First-principles data

compound  symmetry  case  functional  remark  result  observed
LuAsSb  P4/nmm  on the lattice of CeAsSb  DFT-r2SCAN  -  computed band gap 0.00 eV  -
Cl7IMo2O2  P1, triclinic  -0.75% biaxial strain in the (100) plane  DFT-HSE06  -  computed band gap 1.24 eV  -
AlBrI2  P-1, triclinic  at 2 GPa  HSE06+D3  -  volume 34.4 Å³ per atom  -
Cl6MgSn2  C2/m, monoclinic  -  rev-vdW-DF2  without LO-TO splitting  top optical phonon 331 cm⁻¹  -
Ga2GeO6Zn  R3, rhombohedral  -  DFT-r2SCAN  -  hole mass (harmonic mean over directions) 2.019 m_e  -
V2Pt3  Immm  at 4.5 GPa  DFT-PBEsol  -  computed band gap 0.00 eV  -
La5O12V2  C2/m, monoclinic  spins ferromagnetic  DFT-r2SCAN  -  energy of formation -3.47 eV per atom  -
In2Pd3Sn3  R-3m, rhombohedral  -  DFT-r2SCAN  -  volume 20.6 Å³ per atom  -
C14H12Cl6Si2  P-1, triclinic  +1.5% biaxial strain in the (001) plane  rVV10  doubtful  hole mass (harmonic mean over directions) 6.848 m_e  -
Ag2S  Cmcm  -  B1WC  -  volume 19.7 Å³ per atom  Ag2S (P21/c): volume 18.93 Å³/atom (diffraction)
BaLaMn2S5  P4/mmm, tetragonal  +0.75% biaxial strain in the (001) plane  DFT-PBEsol  doubtful  energy relative to the unstrained cell 1.107 meV/atom  -
Au3Ta2  I4/mmm, tetragonal  -  r2SCAN-L  -  volume 17.7 Å³ per atom  -
NbSbTaZr  I4/mmm, tetragonal  -  DFT-r2SCAN  -  energy of formation -0.27 eV per atom  -
C2LaRu  Cmcm, orthorhombic  -  MACE-MPA-0 (machine-learned potential)  -  lowest optical phonon at the zone centre (negative if imaginary) -33.00 cm⁻¹  -
KVN2  Fd-3m  -  DFT-HSE06  -  computed smallest direct gap 1.336 eV  -
HfAuCuIn  F-43m  -  RPA@r2SCAN  -  energy of formation -0.28 eV per atom  -